First-principles data

compound & space group & system & theory & remark & result & experiment \\
\hline
Mn-Fe-Pd-Ni compound MnFePd$_3$Ni$_3$ & Pmmm, orthorhombic & under 4.5 GPa pressure & PBEsol & - & unit-cell edge length a 3.632 Å; length of lattice vector b 3.668 Å; c-axis lattice parameter 7.367 Å; density ρ 10.26 g/cm3; mean distance to the closest neighbouring atom 2.528 Å; shortest Pd–neighbor distance in the first coordination shell 2.521 Å & - \\
Ge$_3$Si$_3$N$_8$ & Pm, monoclinic & ε_[010] = -0.75%, uniaxial & PBEsol & - & unit-cell edge length a 7.827 Å; length of lattice vector b 2.970 Å; c-axis lattice parameter 7.855 Å; density ρ 4.337 g/cm3; mean distance to the closest neighbouring atom 1.760 Å; shortest Si–neighbor distance in the first coordination shell 1.724 Å & - \\
CoPdOTe & R3m, rhombohedral & lattice fixed to that of PdCoOSe & PBEsol+U & - & total magnetic moment per atom 0.6 μB per atom & - \\
ReMo$_3$S$_5$Se$_3$ & P3m1, trigonal & biaxially strained by +1.6% in the (0001) plane & LDA & doubtful & electronic density of states near the Fermi level (within about 0.4 eV) 0.248 states/eV per atom & - \\
cubic titanium dioxide & Fm$\bar{3}$m, cubic & - & PBE+U & - & theoretical min. direct gap 2.239 eV & TiO2 (anatase, I41/amd): smallest direct gap = 3.5 eV \\
molybdenum phosphide (MoP) & P$\bar{6}$m2, hexagonal & - & revPBE & - & volume 15 Å3/atom & volume = 14.35 Å³/atom (diffraction) \\
zirconium tungsten carbide ZrWC$_2$ & P$\bar{6}$m2, hexagonal & biaxially strained by -1% in the (0001) plane & PBEsol & - & unit-cell edge length a 3.004 Å; c-axis lattice parameter 5.802 Å; density ρ 10.95 g/cm3; mean distance to the closest neighbouring atom 2.221 Å; shortest Zr–neighbor distance in the first coordination shell 2.348 Å; longest Zr–X distance (X = first-shell neighbor) 2.348 Å & - \\
AlGaAsP & Cm, monoclinic & +3% strain along the [100] axis, no transverse cell relaxation & GFN1-xTB (tight binding) & - & E$_{strain}$ 6.732 meV atom⁻¹; applied uniaxial stress (σ > 0 for tension) 3.125 GPa & - \\
fcc copper & - & - & PBEsol & - & electronic density of states near the Fermi level (within about 0.2 eV) 0.311 states/eV per atom; ⟨v$_F$⟩ 10.67 10⁵ m/s & - \\
cubic perovskite calcium titanate & - & under 8 GPa pressure & PET-OMAD-S (machine-learned potential) & - & frequency of the lowest Γ-point optical mode (negative values denote imaginary frequencies) -108.3 cm-1 & - \\
zinc-blende SiGe & F-43m & +1.6% biaxial strain in the (001) plane & HSE06@PBE & - & theoretical bandgap energy 0.8 eV & Si0.5Ge0.5 (alloy, amorphous): optical gap = 1.43 eV (film, hydrogenated a-Si,Ge:H, about 50 at.% Ge, magnetron sputtered, Tauc plot) \\
Mn$_2$Na$_2$O$_3$F$_2$ & C2/m, monoclinic & - & r²SCAN & - & total magnetic moment per atom 0.9 μB per atom & - \\
Ti5CN4 & R-3m & -3% biaxial strain in the (11-20) plane & GFN1-xTB (tight binding) & - & volume 9 Å3/atom & - \\
AlB$_2$N$_3$ & Imm2, orthorhombic & - & WC & - & volume 7 Å3/atom & - \\
beta-PbLi & - & - & PBEsol & - & volume 22 Å3/atom & volume = 21.84 Å³/atom (diffraction) \\
SbGaSe$_2$Te & R3m, rhombohedral & - & PBE+D3(BJ) & - & volume 26 Å3/atom & - \\
TiPBr & P3m1, trigonal & biaxially strained by -1.5% in the (0001) plane & PBE+D3(BJ) & - & (0001) out-of-plane strain 0.478 % & - \\
GaSbTe$_3$ & Cm, monoclinic & under 1 GPa pressure & LDA & - & volume 28 Å3/atom & - \\
simple cubic germanium & Pm$\bar{3}$m, cubic & - & LDA & - & electronic density of states near the Fermi level (within about 0.2 eV) 0.456 states/eV per atom; ⟨v$_F$⟩ 14.43 10⁵ m/s; G$_H$ 27.60 GPa; Hill-averaged Young's modulus 74.66 GPa; c$_{11}$ 179.7 GPa; c$_{12}$ 36.61 GPa & Ge (Fd-3m): shear modulus = 55.3 GPa, Young's modulus = 130 GPa \\
zirconium molybdenum silicide ZrMoSi$_2$ & Pmm2, orthorhombic & - & r²SCAN & - & volume 16 Å3/atom & - \\
SnCSi$_2$O$_8$ & C2, monoclinic & - & PBEsol0 & - & theoretical min. direct gap 5.447 eV & - \\
rock-salt lithium iodide & - & - & SCAN & - & bulk modulus K 22 GPa & bulk modulus = 18.8 GPa (NaCl type) \\
barium strontium ruthenium oxide BaSrRu$_2$O$_6$ & P4/mmm, tetragonal & -1.5% (100) biaxial strain, out-of-plane dimension fixed & PBEsol & doubtful & total magnetic moment per atom 0.3 μB per atom & - \\
CaSrPb2O6 & P4/mmm & - & PBEsol & - & density ρ 7.133 g/cm3; mean distance to the closest neighbouring atom 2.274 Å; unit-cell edge length a 5.945 Å; c-axis lattice parameter 4.203 Å; average nearest-neighbor distance at the 6-coordinate Pb site 2.102 Å & - \\